MnRh₂In₅ (P1̄, #2); DFT (PBE); volume: 19.7 Å³/atom
SnSi₄C (Cm, #8); DFT (PBE); volume: 20.0 Å³/atom
ordered In₀.₅Ga₀.₂₅Al₀.₂₅As (Pmm2, #25), -2.4% (100) biaxial strain; PBE+D4 (remark: doubtful: the gap is so narrow that the bands may be inverted); mean electron effective mass: 0.04 m_e
Pd₄Au₃Ag (C2/m, #12), -1.5% (100) biaxial strain; DFT (PBE); longest distance from Pd to its first shell of neighbours: 2.909 Å; strain normal to the (100) plane: 1.952 %
MnFePtNi (Pmmm, #47); PET-OMat-S (machine-learned potential); volume: 12.9 Å³/atom
Li3AlAs2Mo2O14 (P-1), -2.4% uniaxial strain along [001]; DFT (PBE); volume: 11.4 Å³/atom; vs measured: unstrained Li3AlAs2Mo2O14 (P-1): volume 11.31 Å³/atom (298 K, diffraction)
GeSi₅ (C2/m, #12), uniaxial strain ε = -1.5% along [001]; AM05; calculated band gap: 0.25 eV
KSbO₂S (P4mm, #99), +2.25% shear, axes [001] and [110]; MACE-MPA-0 (machine-learned potential); energy relative to the unstrained cell: 0.725 meV/atom; shear stress: 0.525 GPa